DFT (PBEsol) run on ordered Ni2Ge0.5Si0.5 in P-6, same cell size and shape as Pd4GeSi finished: density of states N(E) averaged over approximately EF ± 0.4 eV = 0.480 states/eV per atom
DFT-LDA run on MnPtAs in F-43m, in the ferromagnetic phase finished: density of states N(E) averaged over approximately EF ± 0.4 eV = 0.311 states/eV per atom, DOS spin polarization near EF = 79.58 %, max. atomic spin moment ms = 3.619 μ_B
WC run on TaCo in Pm-3m finished: density of states N(E) averaged over approximately EF ± 0.4 eV = 1.071 states/eV per atom, max. atomic spin moment ms = 1.062 μ_B
DFT-LDA run on B6N3AsP2 in Cm, +3% (001) biaxial strain finished: density of states N(E) averaged over approximately EF ± 0.4 eV = 0.030 states/eV per atom
PBE+D3(BJ) run on Ti2Re2S7Se in P3m1 (remark: doubtful) finished: density of states N(E) averaged over approximately EF ± 0.4 eV = 0.566 states/eV per atom
DFT (PBE) run on Ba2LaCu3O7 in Pmmm, +1.5% biaxial strain in the (001) plane (remark: doubtful) finished: density of states N(E) averaged over approximately EF ± 0.4 eV = 0.397 states/eV per atom
DFT (PBEsol) run on KCoF3 (potassium cobalt fluoride) in P4/mmm finished: density of states N(E) averaged over approximately EF ± 0.4 eV = 0.691 states/eV per atom, max. atomic spin moment ms = 2.633 μ_B [lab value: ordered moment 3.33 μB (powder, for Co, neutron diffraction)]
DFT (PBE) run on CdZn11 in Pmm2 (remark: doubtful) finished: density of states N(E) averaged over approximately EF ± 0.4 eV = 0.253 states/eV per atom
DFT-LDA run on Pb11Bi in Pmm2, +1.6% uniaxial strain along [001] (remark: doubtful) finished: density of states N(E) averaged over approximately EF ± 0.4 eV = 0.472 states/eV per atom
DFT-LDA run on La3MnBr3 in Pm-3m, NSP calculation finished: density of states N(E) averaged over approximately EF ± 0.4 eV = 0.946 states/eV per atom
DFT (PBE) run on Ta2VSi3C6 in P3m1 finished: density of states N(E) averaged over approximately EF ± 0.4 eV = 0.396 states/eV per atom
DFT (PBE) run on Ti2S3Te in R-3m finished: density of states N(E) averaged over approximately EF ± 0.4 eV = 0.326 states/eV per atom
TPSS run on HfMo3S8 in P-6m2 finished: density of states N(E) averaged over approximately EF ± 0.4 eV = 0.104 states/eV per atom
DFT-LDA run on Bi (bismuth) in Im-3m finished: density of states N(E) averaged over approximately EF ± 0.4 eV = 0.633 states/eV per atom, total-energy difference E − E_R-3m = 106.3 meV/atom, intraband plasma frequency ωp (isotropic average) = 10.58 eV, orientation-averaged ρλ product = 6.392 10⁻¹⁶ Ω m²
DFT (PBE) run on RhNi5Al6 in P4/mmm finished: density of states N(E) averaged over approximately EF ± 0.4 eV = 0.411 states/eV per atom
DFT (PBE) run on LiInIr4O8 in F-43m finished: density of states N(E) averaged over approximately EF ± 0.4 eV = 0.317 states/eV per atom
PBE+rVV10L run on W3TaS7Se in P3m1 finished: density of states N(E) averaged over approximately EF ± 0.4 eV = 0.181 states/eV per atom
DFT (PBEsol) run on Nb2W2Se5Te3 in P3m1, biaxially strained by +1% in the (0001) plane, cell otherwise fixed finished: density of states N(E) averaged over approximately EF ± 0.4 eV = 0.413 states/eV per atom
DFT-LDA run on VSn3S6Se2 in P2/m, -0.8% (001) biaxial strain finished: density of states N(E) averaged over approximately EF ± 0.4 eV = 0.357 states/eV per atom, DOS spin polarization near EF = 40.37 %, max. atomic spin moment ms = 0.819 μ_B
DFT-LDA run on VNb2TaO8 in P2/m finished: density of states N(E) averaged over approximately EF ± 0.4 eV = 0.512 states/eV per atom, DOS spin polarization near EF = 28.32 %, max. atomic spin moment ms = 1.797 μ_B
rev-vdW-DF2 run on HfNbN2 in C2 finished: density of states N(E) averaged over approximately EF ± 0.4 eV = 0.331 states/eV per atom
DFT-LDA run on NaSb3O9 in P6/mmm, -2% biaxial strain in the (0001) plane (remark: doubtful) finished: density of states N(E) averaged over approximately EF ± 0.4 eV = 0.509 states/eV per atom
r2SCAN meta-GGA run on Ta2MoC3 in C2/m, ε_[001] = -1.5%, uniaxial finished: density of states N(E) averaged over approximately EF ± 0.4 eV = 0.382 states/eV per atom, E_strain = 3.679 meV/atom, longitudinal stress in uniaxial tension (+) or compression (−) = -7.386 GPa
r2SCAN meta-GGA run on Pb3ZrNb2O9 in P4/mmm, -1% (001) biaxial strain finished: density of states N(E) averaged over approximately EF ± 0.4 eV = 0.285 states/eV per atom, E_strain = 3.578 meV/atom, average in-plane stress (tensile positive) = -4.014 GPa
DFT-LDA run on Nb8C3N5 in Amm2, ε_[010] = +2.25%, uniaxial finished: density of states N(E) averaged over approximately EF ± 0.4 eV = 0.430 states/eV per atom
r2SCAN+rVV10 run on Zr4Cr3N7 in C2/m finished: density of states N(E) averaged over approximately EF ± 0.4 eV = 0.299 states/eV per atom, DOS spin polarization near EF = 16.56 %, max. atomic spin moment ms = 3.048 μ_B
r2SCAN meta-GGA run on NbMo3N4 in P-6m2, +0.5% biaxial strain in the (0001) plane (remark: doubtful: the average over energy may be far from the value at the Fermi level itself, and can even change the other way) finished: density of states N(E) averaged over approximately EF ± 0.4 eV = 0.444 states/eV per atom
r2SCAN+rVV10 run on B6N5P in Cm, -0.8% biaxial strain in the (001) plane finished: density of states N(E) averaged over approximately EF ± 0.4 eV = 0.095 states/eV per atom
DFT (PBE) run on Ta6CAsN4 in Pm, +2% uniaxial strain along [100] finished: density of states N(E) averaged over approximately EF ± 0.4 eV = 0.210 states/eV per atom, E_strain = 3.896 meV/atom, longitudinal stress in uniaxial tension (+) or compression (−) = 4.828 GPa
r2SCAN+D3(BJ) run on ordered MoSe0.5Te1.5 in P2_1/m, [001]–[010] shear strain: +3.38% finished: density of states N(E) averaged over approximately EF ± 0.4 eV = 0.292 states/eV per atom, E_strain = 1.624 meV/atom, stress in shear = 0.619 GPa
DFT (PBEsol) run on ZrNbP in Pnma, +2.4% biaxial strain in the (001) plane finished: density of states N(E) averaged over approximately EF ± 0.4 eV = 0.444 states/eV per atom, E_strain = 21.25 meV/atom, average in-plane stress (tensile positive) = 8.371 GPa
r2SCAN meta-GGA run on LiFe6Ga4 in R-3m finished: density of states N(E) averaged over approximately EF ± 0.4 eV = 0.502 states/eV per atom, DOS spin polarization near EF = -33.73 %, max. atomic spin moment ms = 2.408 μ_B